First-principles data

When AlZn3GaSe6 [R3m] is calculated with rVV10 (remark: without LO-TO splitting), the highest-frequency Γ mode without LO–TO splitting is 324 1/cm. When BaSrCaF₆ [#44] is calculated with SevenNet-0 (machine-learned potential), the polycrystalline shear wave velocity is 2.446 km/s and the Debye temperature from elastic constants is 316.8 K. When Ti₂SiC [#123] (uniaxial strain ∥ [100]: -1%) is calculated with DFT (r2SCAN) (remark: without LO-TO splitting), the highest-frequency Γ mode without LO–TO splitting is 551 1/cm. We ran DFT (LDA) on Zr3MoSi2 [Fmm2] and found that its electronic density of states near the Fermi level (within about 0.2 eV) is 0.660 states/eV per atom. When CsRbTlInO₄ [#10] is calculated with DD-RSH-CAM, the theoretical E_gap is 3.42 eV. We ran hybrid DFT (HSE06) on ordered Al₂Se₁.₅S₁.₅ [#1] and found that its Γ-point frequency of the computational cell's topmost phonon branch is 449.7 1/cm and its alloy formation enthalpy from the Cc parent compounds Al₂Se₃ and Al₂S₃ is 5.468 meV atom⁻¹. When Sr4PbO5 [I4] is calculated with TM, the theoretical E_g^dir is 2.920 eV. When ordered Mg₀.₂Cd₀.₈Se [#119] is calculated with DFT (PBEsol) (remark: doubtful), the average high-frequency dielectric constant is 7.101 and the n_avg (long-wavelength limit, mean over directions) is 2.665. When 1T-HfS₂ is calculated with HSE06+D3(BJ), the theoretical E_gap is 1.84 eV. As measured, HfS2 (P-3m1) has a band gap of 2.02 eV (300 K, transmittance and thermoreflectance). We ran WC on GaBP2 [P3m1] and found that its m_e* is 0.31 m₀. When TiRuRhIn [#216] is calculated with PET-MAD-S 1.6 (machine-learned potential) (remark: without LO-TO splitting), the highest-frequency Γ mode without LO–TO splitting is 221 1/cm. We ran SG4 on AuZnIn [#216] and found that its wavenumber of the lowest-lying optical phonon at the Brillouin zone centre (negative if imaginary) is 121.8 1/cm. When Ti₇NbC₄ [#160] is calculated with MACE-MPA-0 (machine-learned potential), the heat of formation is -0.66 eV/atom. We ran WC on BaMnGa₂Ge [#123] (-1.2% equibiaxial strain in (100)) and found that its V/N is 20.2 Å³ per atom. We ran rVV10 on MgCdZn₃SSe₄ [#8] (remark: doubtful: it includes the strain energy of another functional's geometry) and found that its heat of formation is -0.81 eV/atom. When ordered AlAs₀.₈Sb₀.₂ [#44] is calculated with DFT (PBEsol), the wavenumber of the lowest-lying optical phonon at the Brillouin zone centre (negative if imaginary) is 60.33 1/cm. When Rh2CuAl [Fm-3m] is calculated with PET-OMat-S (machine-learned potential) (remark: without LO-TO splitting), the highest-frequency Γ mode without LO–TO splitting is 291 1/cm. When PtIrGe₂ [#26] is calculated with DFT (PBEsol), the wavenumber of the lowest-lying optical phonon at the Brillouin zone centre (negative if imaginary) is 70.17 1/cm, the e-ph coupling constant is 0.227 and the electron mean free path λ (300 K) is 12.90 nm. We ran DFT (r2SCAN) on chalcopyrite CuAlTe₂ (-0.8% equibiaxial strain in (001)) and found that its E_strained − E_unstrained is 0.831 meV atom⁻¹ and its direction-averaged in-plane stress σ_ip (positive for tension) is -0.606 GPa. When SrLaAsS [#160] (shear strain of +5.4% between the [112̄0] and [0001] directions) is calculated with DFT (r2SCAN), the wavenumber of the lowest-lying optical phonon at the Brillouin zone centre (negative if imaginary) is 87.66 1/cm, the average high-frequency dielectric constant is 7.532 and the n_avg (long-wavelength limit, mean over directions) is 2.744. When CsSbN [#12] is calculated with HSEsol, the V/N is 37.2 Å³ per atom. When Hf₃Zn₂In [#123] is calculated with DFT (r2SCAN), the electronic density of states near the Fermi level (within about 0.2 eV) is 0.769 states/eV per atom, the isotropically averaged Drude plasma energy is 4.159 eV, the ħω_p,ab is 4.530 eV, the ω_p ∥ c is 3.294 eV, the direction-averaged ρλ is 12.86 10⁻¹⁶ Ω m² and the ρ_0λ within the basal plane is 10.66 10⁻¹⁶ Ω m². When ZrVI₆ [#162] is calculated with r2SCAN+D3(BJ) (remark: not the ground state), the heat of formation is -1.26 eV/atom. When Be2Zn4S2TeSe3 [C2] is calculated with DFT (r2SCAN), the V/N is 20.6 Å³ per atom.